{"compound": "CdSSe4", "space_group": "Pmn21", "method": "PBE", "E_f [eV/atom]": -0.02}
{"compound": "Sr₂TiMnTe₆", "space_group": "P3̄m1, No. 164", "method": "RPBE", "magnetization M [μB per atom]": 0.32}
{"compound": "ordered Sn₀.₂Si₀.₈C", "space_group": "P3m1, No. 156", "system": "+1.12% shear, axes [11̄00] and [112̄0]", "method": "PBE", "average nearest-neighbor distance ⟨dNN⟩ [Å]": 1.909, "shortest C–neighbor distance in the first coordination shell [Å]": 1.850, "longest C–X distance (X = first-shell neighbor) [Å]": 2.066}
{"compound": "YScV₂O₆", "space_group": "P3̄m1, No. 164", "method": "MACE-MPA-0 (machine-learned potential)", "V/N [Å^3/atom]": 12.4}
{"compound": "MgSiN₂", "space_group": "P6̄m2, No. 187", "system": "in the MgGeN₂ lattice", "method": "PBE+D3(BJ)", "remark": "doubtful", "density of electronic states g(E) within roughly 0.2 eV on either side of the Fermi level [states/eV per atom]": 0.053}
{"compound": "Mg₂Sb₂O₇", "space_group": "C2/m, No. 12", "method": "PBEsol", "V/N [Å^3/atom]": 13.8}
{"compound": "Ruddlesden-Popper Ba₂ZrO₄", "method": "GW (G₀W₀@PBEsol)", "calculated minimum direct band gap [eV]": 4.937}
{"compound": "Pb₃SeTe₂", "space_group": "P6̄m2, No. 187", "method": "PBEsol", "B0 [GPa]": 46}
{"compound": "2H-SnS₂", "space_group": "P3̄m1, No. 164", "system": "(0001) biaxial strain, ε = +2.4%", "method": "PBE+D3(BJ)", "lowest zone-center optical phonon frequency (negative if imaginary) [1/cm]": 191.1}
{"compound": "spinel CdCr₂O₄", "system": "without spin polarization", "method": "r²SCAN", "V/N [Å^3/atom]": 11.1, "expt.": "CdCr2O4 (Fd-3m): volume 11.34 Å³/atom (diffraction)"}
{"compound": "TiSiO₄", "space_group": "Cmmm, No. 65", "method": "rigid-ion Morse (force field)", "lowest zone-center optical phonon frequency (negative if imaginary) [1/cm]": 38.52}
{"compound": "CaMgTe₂", "space_group": "P3m1, No. 156", "system": "(0001) biaxial strain, ε = +1.2%", "method": "PBEsol", "lattice constant a [Å]": 4.796, "unit-cell parameter c [Å]": 7.717, "crystal density [g/cm^3]": 3.452, "average nearest-neighbor distance ⟨dNN⟩ [Å]": 2.852, "shortest Mg–neighbor distance in the first coordination shell [Å]": 2.778, "longest Mg–X distance (X = first-shell neighbor) [Å]": 2.875}
{"compound": "Li4AuCuSb2", "space_group": "R3m", "system": "+3% biaxial strain in the (0001) plane, other dimensions held", "method": "PBEsol", "average nearest-neighbor distance ⟨dNN⟩ [Å]": 2.736, "shortest Li–neighbor distance in the first coordination shell [Å]": 2.712, "longest Li–X distance (X = first-shell neighbor) [Å]": 3.308}
{"compound": "ReO3-type WO₃", "system": "(110) biaxial strain, ε = +1.6%", "method": "LDA", "crystal density [g/cm^3]": 7.084, "out-of-plane strain ε⊥ for the (110) orientation [%]": -1.245, "expt.": "unstrained WO3 (P21/c): density 7.16 g/cm³"}
{"compound": "CuC5N3H4S", "space_group": "P21", "system": "-0.5% biaxial strain in the (001) plane", "method": "PBE+D3(BJ)", "longest Cu–X distance (X = first-shell neighbor) [Å]": 1.984, "out-of-plane strain ε⊥ for the (001) orientation [%]": 0.623}
{"compound": "anatase-type SnO2", "space_group": "I41/amd", "system": "+2.4% biaxial strain in the (001) plane", "method": "r²SCAN", "hole effective mass (harmonic mean over directions) [m_0]": 2.616, "strain energy [meV per atom]": 12.29, "average in-plane normal stress (+ tensile, − compressive) [GPa]": 5.870}
{"compound": "α-Mg", "system": "(0001) biaxial strain, ε = +2%", "method": "EAM (force field)", "strain energy [meV per atom]": 5.052, "average in-plane normal stress (+ tensile, − compressive) [GPa]": 1.740}
{"compound": "zinc-blende BaS", "method": "r²SCAN", "V/N [Å^3/atom]": 43.6, "expt.": "BaS (Fm-3m): volume 32.58 Å³/atom (diffraction)"}
{"compound": "ordered Sn₀.₇₅Ge₀.₂₅O₂", "space_group": "Immm, No. 71", "system": "(100) biaxial strain, ε = +0.5%", "method": "PBEsol", "hole effective mass (harmonic mean over directions) [m_0]": 1.383, "strain energy [meV per atom]": 0.414, "average in-plane normal stress (+ tensile, − compressive) [GPa]": 1.478}
{"compound": "NbMoN2", "space_group": "P-3m1", "system": "-3% uniaxial strain along [0001], other dimensions held", "method": "PBEsol", "density of electronic states g(E) within roughly 0.2 eV on either side of the Fermi level [states/eV per atom]": 0.384}
{"compound": "NbWS4", "space_group": "P-6m2", "system": "+4.5% biaxial strain in the (0001) plane", "method": "r2SCAN+D3(BJ)-ATM", "lowest zone-center optical phonon frequency (negative if imaginary) [1/cm]": 22.01}
{"compound": "Mo₃Te", "space_group": "Fm3̄m, No. 225", "method": "r²SCAN", "remark": "doubtful", "average band velocity magnitude at EF [10⁵ m/s]": 2.753}
{"compound": "Pb₂ZrNbO₆", "space_group": "P4mm, No. 99", "method": "PBEsol", "E_f [eV/atom]": -2.28}
{"compound": "MnB₂", "space_group": "P6/mmm, No. 191", "system": "+4.5% shear, axes [112̄0] and [0001]", "method": "MACE-MPA-0 (machine-learned potential)", "remark": "not the ground state", "strain energy [meV per atom]": 8.659, "shear component of the stress tensor [GPa]": 8.593}